At the PBEsol level, NaYO2 (P63/mmc) (-2% uniaxial strain along [11-20]) shows a computed energy gap of 4.04 eV. According to TPSS, Mo2ZrCN2 (P3m1) (on the lattice of Hf2ZrCN2) has a computed energy gap of 0.00 eV. At the HSE06 level, monoclinic InNbO4 (P2/c) shows a computed energy gap of 4.82 eV. At the HSE06 level, Ir4Cu (I4/m) shows a computed energy gap of 0.00 eV. At the DD-RSH-CAM level, monoclinic ordered Ga0.25Al0.75N (C2/m) (at 12 GPa) shows a computed energy gap of 5.82 eV. When Ga0.25Al0.75N (alloy, P63mc) is measured, the band gap is 5.2 eV (film, doped, 295 K, photoluminescence). According to r2SCAN, rhombohedral S2SeTe2Zn5 (R3m) (+0.5% uniaxial strain along [1-100]) has a computed energy gap of 0.84 eV. At the HSE06 level, Fr3CsBr4Cl4 (Amm2) shows a computed energy gap of 3.75 eV. At the HSE06 level, La2ZnNiO6 (R-3) (on the lattice of La2ZnPtO6) shows a computed energy gap of 2.18 eV. At the DD-PBE0 level, Ca2AuN (R3m) shows a computed energy gap of 1.05 eV. According to AM05, tetragonal GaLa3Zn2 (P4/mmm) (+1.5% biaxial strain in the (100) plane, other dimensions held) has a computed energy gap of 0.00 eV. At the HSE06 level, orthorhombic InLiSc2 (Cmcm) shows a computed energy gap of 0.00 eV. At the PBEsol level, PdSnS4 (C2/m) shows a computed energy gap of 0.51 eV. According to evGW0@r²SCAN, tetragonal CdHgSe4Zn2 (P-42m) has a computed energy gap of 1.25 eV. According to HISS+SOC, tetragonal As2Ga4PSb (I-42m) (on the lattice of Al4PAs2Sb) has a computed energy gap of 1.42 eV. At the DD-PBE0 level, CaGeSe2 (Pm) shows a computed energy gap of 1.04 eV. According to rev-vdW-DF2, BaSrLaRuO6 (R3) (remark: not the ground state) has a computed energy gap of 0.20 eV.